Simulation summary

| Compound | Symmetry | Method | Remark | Result | measured |
|---|---|---|---|---|---|
| CsO3Br | R3m | r²SCAN | - | density 4.316 g/cc; ⟨dNN⟩ 1.982 angstrom; unit cell dimension a 6.507 angstrom; mean Cs-site bond distance (CN = 9) 3.273 angstrom | a = 6.506, c = 8.23 Å (hexagonal) |
| NbAlC2 | P3m1 | GGA-PBEsol | doubtful: the cell's symmetry or starting geometry may have kept it from a lower structure | density 4.904 g/cc; ⟨dNN⟩ 2.064 angstrom; unit cell dimension a 3.574 angstrom; c lattice constant 4.404 angstrom; mean Al-site bond distance (CN = 4) 2.096 angstrom | - |
| Li3Cu | Pm-3m | GGA-PBEsol | - | density 2.378 g/cc; ⟨dNN⟩ 2.752 angstrom; unit cell dimension a 3.891 angstrom; average bond length from Li to its 12 closest atoms 2.752 angstrom; average bond length from Cu to its 12 closest atoms 2.752 angstrom | - |
| CuAl2-type Ta₂Ni | I4/mcm | GGA-PBEsol | - | density 15.30 g/cc; ⟨dNN⟩ 2.543 angstrom; unit cell dimension a 6.162 angstrom; c lattice constant 4.809 angstrom; mean Ta-site bond distance (CN = 15) 2.966 angstrom | a = 6.216, c = 4.872 Å (diffraction) |